Computed values

Ti₂ZrCN₂ in P3m1 (-2% uniaxial strain parallel to [1-100]) was studied in PBEsol, where its V/N equals 10.3 Å3/atom. D019 Ti₃Al (biaxially strained by -2.25% in the (0001) plane) was studied in PBEsol, where its wavenumber of the lowest-lying optical phonon at the Brillouin zone centre (negative if imaginary) equals 143.4 cm-1. Cu₂PbO₂ in C2/c (biaxially strained by -0.75% in the (010) plane) was studied in SCAN (remark: doubtful), where its reciprocal of the direction-averaged inverse hole effective mass equals 1.630 mₑ. Ba₂SrTi₃O₉ in Pm (biaxially strained by +1.6% in the (001) plane) was studied in PBE, where its E(ε) − E(0) equals 2.631 meV per atom and its ⟨σ_∥⟩ (tension positive) equals 2.042 GPa. RhPtAl₂ in P4/mmm was studied in AM05, where its near-Fermi-level density of states (DOS, window half-width ≈ 0.2 eV) equals 0.398 states/eV per atom and its avg. Fermi velocity v_F equals 6.238 10⁵ m/s. In experiments on MgZn2 (P63/mmc), the volume is 16.23 Å³/atom (diffraction). Within PET-OMAD-S (machine-learned potential), C14 Laves phase MgZn₂ is found to have a V/N of 15.9 Å3/atom. Within PBEsol, YGa₃ in Pm-3m is found to have a V/N of 18.6 Å3/atom. CuGaCl₄ in Cmmm (2 GPa) was studied in rev-vdW-DF2 (remark: doubtful: the gap is so narrow that the bands may be crossed or inverted), where its calculated direct gap E_g,dir equals 0.066 eV. Experiment gives Gd2O3 (C2/m) a Debye temperature of 362 K (polycrystal, from elastic constants, sonic resonance). Experiment gives Gd2O3 (cubic, Ia-3) a Poisson's ratio of 0.276 (293 K). Within PBEsol, Gd2O3 in P-4m2 is found to have a C44 of 28.11 GPa, a maximum local spin moment of 6.767 Bohr magnetons, a Voigt-Reuss-Hill Poisson ratio ν_VRH of 0.320, a polycrystalline P-wave velocity of 4.786 km/s, a polycrystalline shear wave velocity of 2.464 km/s and a Debye temperature derived from elastic moduli of 326.5 K. ZrGeSi2O8 in C2 was studied in SevenNet-l3i5+D3(BJ) (machine-learned potential), where its G_Hill equals 17.04 GPa, its VRH-averaged elastic modulus E equals 32.38 GPa, its Voigt-Reuss-Hill Poisson ratio ν_VRH equals -0.050, its polycrystalline P-wave velocity equals 3.284 km/s, its polycrystalline shear wave velocity equals 2.377 km/s and its Debye temperature derived from elastic moduli equals 303.6 K. L12 Pt₃Fe in Pm-3m was studied in PET-OMat-S (machine-learned potential) (remark: not the ground state), where its polycrystalline P-wave velocity equals 4.180 km/s, its polycrystalline shear wave velocity equals 2.124 km/s and its Debye temperature derived from elastic moduli equals 287.9 K. In₅AlN₆ in Cm was studied in HSE06@PBE, where its calculated band gap equals 1.10 eV.